HfMn₃Fe₃Si₅Ge (P1, #1) by DFT (PBEsol) (remark: not the ground state) => atomic volume 12.3 Å3/atom
Cs₂SnBrCl₅ (I4mm, #107) by DFT (PBEsol) => atomic volume 31.6 Å3/atom
YTaMo₂W₂ (Imm2, #44) by DFT (PBEsol) => atomic volume 18.0 Å3/atom
arsenopyrite-type RuSbS by DFT (PBEsol) => atomic volume 18.1 Å3/atom
B2 TiCo (Pm-3m) by DFT (PBE) => atomic volume 13.2 Å3/atom
Ga₄Al₂P₃Sb₂As (Cm, #8) by MACE-MPA-0 (machine-learned potential) => atomic volume 24.1 Å3/atom
Ti4NbRu5 (P4/m) by MACE-MPA-0 (machine-learned potential) => atomic volume 14.8 Å3/atom
CsCl-type ruthenium aluminide by PET-MAD-S 1.6 (machine-learned potential) => atomic volume 13.2 Å3/atom [experiment: volume = 13.39 Å³/atom (diffraction)]
Ga₃Ge₂ (R3̄m, #166) by DFT (PBE) => atomic volume 19.2 Å3/atom
SnGe (Fmmm) by PET-OMat-S (machine-learned potential) => atomic volume 24.2 Å3/atom
Sr₂SnBiP₂ (P4mm, #99) by DFT (PBE) => atomic volume 30.0 Å3/atom
ordered Zn₀.₂₅Cd₀.₇₅Te (P4̄3m, #215) by SevenNet-0 (machine-learned potential) => atomic volume 34.6 Å3/atom